GGA-PBEsol run on AlGa3N2P2 (P3m1) finished: lattice constant a = 3.502 Å, lattice constant c = 11.66 Å, density = 4.375 g/cm³, mean distance to the nearest neighbour = 2.049 Å, shortest distance from P to its first shell of neighbours = 2.255 Å, longest distance from P to its first shell of neighbours = 2.349 Å
r²SCAN+D3(BJ) run on Ti4S4SeTe3 (Pm) finished: volume = 23.4 Å³/atom
GGA-PBE run on Ti2Pb2P3Cl3 (P-6m2), at 1.5 GPa finished: volume = 20.6 Å³/atom
GGA-PBEsol run on Nb5N6 (P63/mcm), +1.2% uniaxial strain along [11-20] finished: volume = 10.9 Å³/atom [expt.: unstrained Nb5N6 (P63/mcm): volume 11.02 Å³/atom (diffraction)]
optB88-vdW run on CaMg2SrH8 (P-3m1) finished: electron effective mass = 0.67 m_e
GGA-PBEsol run on HgNa2Cl3 (P-3m1) finished: formation energy = -1.26 eV/atom
GGA-PBE run on NbW4 (C2/m) finished: volume = 16.5 Å³/atom
rev-vdW-DF2 run on Bi2SbGaTe6 (Cm), +1.5% biaxial strain in the (100) plane finished: volume = 32.9 Å³/atom
GGA-PBEsol run on GaAlSb2 (R3m), +2.4% biaxial strain in the (0001) plane finished: volume = 30.0 Å³/atom
revPBE run on AgAu2Co (C2/m), +1.6% uniaxial strain along [100] finished: density of states within about 0.2 eV of the Fermi level = 0.894 states/eV per atom, mean Fermi velocity = 3.087 10⁵ m/s, spin polarisation near the Fermi level = -66.72 %, largest spin moment on one atom = 1.810 μB
PET-MAD-S 1.6+D3(BJ) (machine-learned potential) run on La2PbS4 (I-42d), +3% uniaxial strain along [110] finished: volume = 24.3 Å³/atom
r²SCAN run on ZnCu2MgO4 (Pmmm) finished: density = 6.231 g/cm³, mean distance to the nearest neighbour = 2.091 Å, lattice constant a = 2.992 Å, lattice constant b = 4.186 Å, lattice constant c = 5.974 Å, mean distance from the Cu site to its 6 nearest neighbours = 2.107 Å
SCAN run on ZnNi4Mn2Ge (C2/m), +2.4% uniaxial strain along [001] finished: calculated band gap = 0.00 eV
GGA-PBE run on VBiN2F2 (Cmmm) finished: volume = 14.1 Å³/atom
r²SCAN run on GeSnSTe (P4/mmm) finished: formation energy = -0.04 eV/atom
WC run on CuAl (Pm-3m), started as P4/mmm finished: volume = 12.9 Å³/atom [expt.: CuAl (C2/m): volume 14.03 Å³/atom (diffraction)]
MACE-MPA-0 (machine-learned potential) run on Al4P3As (R3m) (remark: without LO-TO splitting) finished: highest zone-center phonon = 446 cm-1
PET-OMat-S (machine-learned potential) run on Ti2HfN3 (Immm), -1.2% uniaxial strain along [100] finished: volume = 10.3 Å³/atom
rev-vdW-DF2 run on Ga2B2N3As (P-6m2) finished: electron effective mass = 0.18 m_e
DFT-LDA run on SnGeSe2, two-dimensional structure finished: ionization potential = 5.03 eV
GGA-PBEsol run on Sr2BN2Br (R-3m), -3% biaxial strain in the (0001) plane finished: static dielectric constant = 7.5
GGA-PBEsol run on CrPdO2 (C2/m), -1% biaxial strain in the (001) plane finished: magnetic moment = 0.00 μB/atom
BLYP run on Ti2SrBaO6 (Imm2) finished: electron effective mass = 0.87 m_e
r²SCAN run on MoHf2N3 (P-3m1), +1.2% biaxial strain in the (0001) plane finished: density of states within about 0.2 eV of the Fermi level = 0.451 states/eV per atom, mean in-plane stress, positive in tension = 2.869 GPa